First-principles data

When K2PtC2 (P-3m1) (+2% biaxial strain in the (0001) plane) is calculated with PBEsol, the calculated direct band gap is 0.838 eV.
When GeSi₂O₆ (C222) ((001) biaxial strain, ε = +1.5%) is calculated with HSE06@PBE, the calculated direct band gap is 6.609 eV.
We ran B3LYP on zinc-blende aluminium phosphide (ε_[110] = -1.6%, uniaxial) and found that its calculated E_gap is 2.83 eV. Experiment gives unstrained AlP (F-43m) a band gap of 2.45 eV (300 K).
When ReTiS₄ (P-6m2) (external pressure of 2 GPa) is calculated with LDA, the magnetic moment per atom is 0.00 Bohr magnetons per atom.
We ran r2SCAN on Al₈MoTi₃ (Amm2) and found that its density of electronic states g(E) within roughly 0.4 eV on either side of the Fermi level is 0.494 states/eV per atom.
When MoCr₃N₂ (Imm2) is calculated with MACE-MPA-0 (machine-learned potential), the formation enthalpy is -0.28 eV per atom.
We ran PBE on HfNbGe2O8 (I-4) and found that its formation enthalpy is -2.23 eV per atom.
When Zn₄Mg₂S₃Te₃ (P3m1) is calculated with PBEsol, the formation enthalpy is -0.75 eV per atom.
When Ga₂La (P6/mmm) is calculated with PBE, the mean atomic volume is 24.3 Å³/atom. Measurements on Ga2La (P6/mmm) find a volume of 23.71 Å³/atom (diffraction).
When Ag2Ni3SbO8 (R-3m) is calculated with PBE+U, the magnetic moment per atom is 0.21 Bohr magnetons per atom.
When TiZrN₂ (R-3m) ((0001) biaxial strain, ε = +1.6%) is calculated with PBEsol, the mean atomic volume is 10.8 Å³/atom.
When WCl6 (Im-3m) (-0.5% biaxial strain in the (001) plane) is calculated with HSE06, the calculated direct band gap is 2.778 eV.
When a sheet of WMoS4 (-0.75% uniaxial strain along a shortest lattice vector) is calculated with PBE, the direction-averaged hole mass m_h (harmonic mean) is 0.496 m₀, the strain energy is 0.752 meV/atom and the uniaxial stress (tension positive) is -1.009 N/m.
When Cu₂NiFe₂ (Immm) is calculated with PBEsol, the D_calc is 8.892 g cm⁻³, the average nearest-neighbor distance ⟨d_NN⟩ is 2.462 Å, the unit cell dimension a is 2.472 Å, the lattice constant b is 3.588 Å, the lattice parameter c is 12.53 Å and the mean Fe-site bond distance (CN = 12) is 2.514 Å.
We ran r2SCAN on a sheet of SnPtS4 and found that its valence band maximum below the vacuum level is 6.45 eV.
We ran HSE06 on Hf₂GeTiO₈ (Pm) and found that its calculated direct band gap is 5.027 eV.
When SnSiO₄ (P2) ((001) biaxial strain, ε = -2%) is calculated with PBEsol, the strain energy is 2.295 meV/atom and the average in-plane stress (tensile positive) is -0.953 GPa.
When a sheet of MoO₂ (molybdenum dioxide) is calculated with PBEsol, the calculated direct band gap is 1.810 eV.
When rock-salt HfN (Fm-3m) (at 3 GPa) is calculated with SCAN, the density of electronic states g(E) within roughly 0.2 eV on either side of the Fermi level is 0.288 states/eV per atom and the ⟨v_F⟩ is 11.44 10⁵ m/s.
When NbW2MoSe8 (Pmm2) is calculated with rev-vdW-DF2, the formation enthalpy is -0.66 eV per atom.
We ran PBEsol on GeSiN₂O (Cm) (ε_[100] = +0.5%, uniaxial) and found that its average electron effective mass is 0.45 m₀.
When In₄La₃Li (I4mm) is calculated with PBE, the density of states at the Fermi level is 0.899 states/eV per atom.
We ran r2SCAN on a sheet of MoV₂O₈ (uniaxially strained by +0.5% along a shortest lattice vector) and found that its average electron effective mass is 0.98 m₀.
When FeCl₃ (iron(III) chloride) (Pm-3m) (external pressure of 8 GPa) is calculated with PBEsol, the magnetic moment per atom is 0.00 Bohr magnetons per atom.